| Crystal | Symmetry | Case | Theory | Remark | Result | lab value |
|---|---|---|---|---|---|---|
| TaNbN2 | #51 | +0.5% [010] uniaxial strain | r2SCAN | - | lattice constant a 5.603 Å; lattice constant b 2.976 Å; lattice constant c 5.121 Å; density 11.74 g/cm³; mean distance to the nearest neighbour 2.208 Å; shortest distance from Ta to its first shell of neighbours 2.203 Å | - |
| LaNbO4 | #88 | - | PET-MAD-S 1.6+D3(BJ) (machine-learned potential) | - | lowest optical phonon at the zone centre (negative if imaginary) 76.17 cm⁻¹ | - |
| Hf2ZrSiO8 | #115 | - | PBEsol | - | volume 10 Å³/atom | - |
| Ru3Ni | Immm | at 1.5 GPa | vdW-DF-cx | - | volume 13 Å³/atom | - |
| BiSb3Se3Te3 | #160 | - | r²SCAN+D3(BJ) | - | volume 30 Å³/atom | - |
| BiPSTe2 | #160 | - | LDA | - | shear modulus (Hill average) 25.63 GPa; Young's modulus (Hill average) 63.91 GPa; elastic constant C11 100.1 GPa; elastic constant C12 27.53 GPa; elastic constant C13 26.35 GPa; elastic constant C33 45.45 GPa | - |
| cubic Ba2BiTaO6 | - | +2% [111] uniaxial strain | HSE06@PBE | - | computed smallest direct gap 3.690 eV | Ba2BiTaO6 (R-3): band gap 3.2 eV (film, 40 nm, optical absorption) |
| BP | #166 | - | PET-MAD-S 1.6+D3(BJ) (machine-learned potential) | - | bulk modulus 168 GPa | BP (zinc blende, F-43m): bulk modulus 173 GPa (elastic measurements) |
| BiSbS3 | - | sheet | HSE06@PBE | doubtful | ionization energy 6.4 eV | - |
| TiTaCo2Si2 | #31 | +1.5% [001] uniaxial strain | PBEsol | - | volume 13 Å³/atom | - |
| Mg2Lu | #194 | - | WC | - | volume 25 Å³/atom | - |
| InGa2AlS6 | #146 | - | PBEsol | - | mean electron mass 0.11 m_e | - |
| perovskite SrCoO3 | - | +1% (001) biaxial strain | PET-OMat-S (machine-learned potential) | - | energy relative to the unstrained cell 0.759 meV/atom; mean in-plane stress, positive in tension 1.017 GPa | - |
| WO3 | #63 | shear strain of +4.5% between the [001] and [100] directions | LDA | - | energy relative to the unstrained cell 5.886 meV/atom; shear stress 3.104 GPa | - |
| Ta6NbC7 | #71 | -1% (001) biaxial strain | r2SCAN | - | density of states within about 0.4 eV of the Fermi level 0.302 states/eV per atom; energy relative to the unstrained cell 5.127 meV/atom; mean in-plane stress, positive in tension -7.427 GPa | - |
| ZnSiH6 | #74 | - | PBE | - | energy of formation 0.2 eV/atom | - |
| HfZrC2 | R-3m | - | SevenNet-0 (machine-learned potential) | - | volume 13 Å³/atom | - |
| Sn4SSe7 | - | two-dimensional crystal | PBE | doubtful | ionization energy 6.1 eV | - |
| NaLiNb2O6 | #146 | shear strain of +2.25% between the [0001] and [11-20] directions | PBE | - | hole mass (harmonic mean over directions) 2.858 m_e; energy relative to the unstrained cell 0.617 meV/atom; shear stress 0.763 GPa | - |
| MgCdZn2S4 | #156 | -3% [0001] uniaxial strain | PBE | - | computed smallest direct gap 1.680 eV | - |
| ZrTaN2 | #164 | - | r2SCAN | - | density of states within about 0.2 eV of the Fermi level 0.402 states/eV per atom; mean Fermi velocity 5.107 10⁵ m/s | - |
| Cd4HgS5 | Imm2 | - | r²SCAN+rVV10 | - | energy of formation -0.7 eV/atom | - |
| BaSbCl | #9 | +1% [010] uniaxial strain | PBE | - | longest distance from Ba to its first shell of neighbours 3.815 Å; mean transverse strain -0.316 % | - |
| SiC | P-6m2 | - | rev-vdW-DF2 | - | computed smallest direct gap 1.821 eV | SiC (3C, F-43m): smallest direct gap 6.0 eV (298 K) |
| C2Si3 | #44 | - | PET-OMAD-S (machine-learned potential) | - | energy of formation 0.3 eV/atom | - |
| LiNiF4 | #65 | - | SevenNet-0 (machine-learned potential) | - | lowest optical phonon at the zone centre (negative if imaginary) 44.67 cm⁻¹ | - |
| LuTaO4 | #13 | - | PBEsol | doubtful: it relaxed to a cell whose proportions differ from the given one's by over 8% | computed band gap 4.0 eV | - |
| Nb2O5 | #25 | - | PBEsol | - | lattice constant a 3.807 Å; lattice constant b 7.314 Å; lattice constant c 6.184 Å; density 5.126 g/cm³; mean distance to the nearest neighbour 1.917 Å; shortest distance from Nb to its first shell of neighbours 1.882 Å | Nb2O5 (monoclinic): density 4.6 g/cm³ |
| YGaAl4N6 | #8 | +0.5% (001) biaxial strain | PBE | - | volume 12 Å³/atom | - |
| AlSbO4 | #154 | - | PW91 | - | computed smallest direct gap 2.777 eV | - |
| Pb2HfSnO6 | #225 | at a pressure of 4.5 GPa | PBE | - | mean electron mass 0.29 m_e | - |
| CdCuW2O8 | P2 | - | PBE | - | volume 12 Å³/atom | - |